Computed values

crystal, symmetry, system, method, calculated Eg [eV], lab value
InGaO₃ II, -, in the unit cell of LuGaO₃, LAK, 2.33, "unstrained InGaO3 (β-Ga2O3 type, C2/m): band gap 3.3 eV (approximate)"
CdHfAs₂O₈, No. 119, -2.4% (001) biaxial strain, HSE06@PBE, 4.47, -
Cu₂InScO₄ (copper indium scandium oxide), No. 162, -1.5% uniaxial deformation along [0001], PBE, 1.26, -
ordered Ga₀.₂₅Al₀.₇₅N, No. 6, shear strain of +3.6% between the [100] and [010] directions, vdW-DF-cx, 3.57, "Ga0.25Al0.75N (alloy, wurtzite, P63mc): band gap 5.25 eV (film, 300 K, deep-UV photoluminescence)"
In3GaN4, Cm, +2.4% biaxial strain in the (001) plane, WC, 0.00, -
HfGeO₄, No. 115, under 20 GPa pressure, LDA (VWN), 1.34, -
TiPtS₄ (titanium platinum sulfide), No. 10, in the unit cell of CrPtS₄, LDA (VWN), 0.00, -
LaLuAl₂O₆ (lanthanum lutetium aluminum oxide), No. 121, "(001)-plane biaxial strain: +3%, cell clamped out of plane", PBEsol0, 6.14, -
TiTaWSi6, P2, -, r2SCAN, 0.00, -
BiSe₃ (bismuth selenide), No. 123, in the unit cell of AuSe₃, PBE, 0.00, -
HfSiO₄, No. 47, under 5 GPa pressure, r2SCAN, 2.55, HfSiO4 (amorphous) at ambient pressure: band gap 6.0 eV
Ta₂W₃VC₆ (tantalum tungsten vanadium carbide), No. 8, -2% (010) biaxial strain, r2SCAN, 0.00, -
vacancy-ordered double perovskite Rb₂SnBr₆, No. 225, in the unit cell of Cs₂SnBr₆, PBE0@PBE, 3.12, -
BaRu2, P6/mmm, -, PBE, 0.00, -
In4AsSb3, P-43m, on the lattice of Ga4AsSb3, r2SCAN, 0.54, -
MnFePdNi₅ intermetallic, No. 123, +1.6% (100) biaxial strain, PBEsol, 0.00, -
Ca₃In₂As₄ (calcium indium arsenide), No. 58, -3% (010) biaxial strain, HSEsol, 0.93, -
Y2InGaSe6, P-6m2, at 4 GPa, HSE06, 0.51, -
In₆TeSSe₄, No. 8, -3.6% (001) biaxial strain, HSE06@PBE, 1.63, -
ordered Ba₀.₅Ca₀.₅HfO₃, No. 123, in the unit cell of BaPbHf₂O₆, HSE06@PBE, 5.37, -
Hf₃SSe₅, No. 156, -, GW (G0W0@PBE), 0.92, -
TiO2, P3121, +1% uniaxial strain along [0001], HSE06, 4.87, "unstrained TiO2 (anatase, I41/amd): band gap 3.2 eV"
ZrO₂ (zirconium oxide), No. 29, +2.4% uniaxial deformation along [001], PBEsol, 3.75, unstrained ZrO2 (P21/c): band gap 5.5 eV
CoInO₃ (cobalt indium oxide), No. 155, under 4 GPa pressure, HSE06, 3.61, -